First-principles data

According to DFT (r2SCAN), CdAlGaTe4 (I-4) has a formation energy of -0.5 eV per atom.

At the rSCAN level, trigonal PbCdS₂ (P3m1) shows a formation energy of -0.6 eV per atom.

As measured, SiO2 (α) has a formation enthalpy of -910.7 kJ/mol (single crystal, 298.15 K, calorimetry). According to DFT (LDA), orthorhombic silica (Pccn) (remark: doubtful: it includes the strain energy of another functional's geometry) has a formation energy of -3.0 eV per atom.

At the DFT-PBE level, orthorhombic Na₃FeP₂ (Ibam) shows a formation energy of -0.3 eV per atom.

As measured, TiZrO4 (orthorhombic alpha-PbO2 type, disordered, Pbcn) has a formation enthalpy of -2015 kJ/mol, or -3.481 eV/atom (powder, 298 K, oxide-melt solution calorimetry with tabulated oxide enthalpies). At the DFT-PBEsol level, tetragonal TiZrO₄ (P4̄m2) shows a formation energy of -3.2 eV per atom.

At the RPBE level, tetragonal Mn₃Rh₃Sn₂ (P4mm) (remark: doubtful: it includes the strain energy of another functional's geometry) shows a formation energy of -0.1 eV per atom.

According to revPBE, TiHfCN (P4/mmm) (remark: doubtful: it includes the strain energy of another functional's geometry) has a formation energy of -1.2 eV per atom.

According to LAK, HfNbO4 (C2/m) (remark: doubtful: it includes the strain energy of another functional's geometry) has a formation energy of -3.2 eV per atom.

At the PBE+D3(BJ) level, NbPt2S2Te4 (P3m1) shows a formation energy of -0.4 eV per atom.

According to PET-OMat-S (machine-learned potential), trigonal Al₆PAs₂Sb₃ (P3m1) has a formation energy of -0.3 eV per atom.

According to DFT-PBE, tetragonal Pb₃CdS₂Te₂ (P4/mmm) has a formation energy of -0.4 eV per atom.

According to r²SCAN+D3(BJ), triclinic In₂Al₂SbPAs₂ (P1) (P1 chemical order, 56% hetero-pairs) (remark: doubtful: it includes the strain energy of another functional's geometry) has a formation energy of -0.4 eV per atom.

At the PET-OMat-S (machine-learned potential) level, cubic Sc₃LaN (Pm3̄m) shows a formation energy of -0.5 eV per atom.

According to DFT-PBEsol, hexagonal Co₂AuNiAs₂ (P6̄2m) (remark: doubtful: it includes the strain energy of another functional's geometry) has a formation energy of 0.1 eV per atom.

According to rev-vdW-DF2, Sn2SbAsTe5 (P3m1) has a formation energy of -0.2 eV per atom.

According to TPSS, tetragonal WGeSi (I4mm) (remark: doubtful: it includes the strain energy of another functional's geometry) has a formation energy of -0.2 eV per atom.

According to DFT-PBEsol, HfSiC2 (P3m1) has a formation energy of -0.1 eV per atom.

According to DFT-PBEsol, cubic palladium antimonide (F4̄3m) has a formation energy of 0.0 eV per atom.

According to DFT-PBEsol, trigonal Cu₃Mn₃AsSb₂ (P3m1) has a formation energy of 0.2 eV per atom.

According to DFT-PBEsol, rhombohedral InBN₂ (R3) has a formation energy of -0.2 eV per atom.

At the DFT-PBE level, Pt4Zn3Sn3 (P2/m) shows a formation energy of -0.4 eV per atom.

According to MACE-MPA-0 (machine-learned potential), tetragonal CeAuSb₂ (P4/nmm) has a formation energy of -0.7 eV per atom.

According to PET-OMat-S+D3(BJ) (machine-learned potential), Ga4Se3S (P3m1) has a formation energy of -0.6 eV per atom.

At the PET-OMat-S (machine-learned potential) level, rhombohedral HfNiSi₄ (R3̄m) shows a formation energy of -0.4 eV per atom.

According to PET-OMat-S (machine-learned potential), hexagonal Cs₆PAs (P6̄m2) has a formation energy of -0.2 eV per atom.

According to DFT-PBE, ErNi2Pb (Pnma) has a formation energy of -0.2 eV per atom.

At the MACE-MPA-0 (machine-learned potential) level, RuNi3Si8 (P4/mmm) shows a formation energy of -0.4 eV per atom.

According to PW91, rhombohedral In₅Sn (R32) has a formation energy of 0.0 eV per atom.

Measurements on TiFeO3 (ilmenite, R-3) find a formation enthalpy of -1232 kJ/mol (298 K). At the DFT-PBE level, TiFeO3 (Cmcm) (remark: doubtful: it includes the strain energy of another functional's geometry) shows a formation energy of -2.2 eV per atom.

Measurements on GeBi4Te7 (P-3m1) find a formation enthalpy of -191 kJ/mol (quantitative DTA). At the MACE-MPA-0 (machine-learned potential) level, trigonal GeBi₄Te₇ (P3̄m1) (remark: doubtful: it includes the strain energy of another functional's geometry) shows a formation energy of -0.2 eV per atom.

According to DFT-PBEsol, Cd2Sn2C3 (R3m) has a formation energy of 1.1 eV per atom.

At the PBE+D3(BJ) level, monoclinic CuH₄GaO₄ (P2/m) shows a formation energy of -1.0 eV per atom.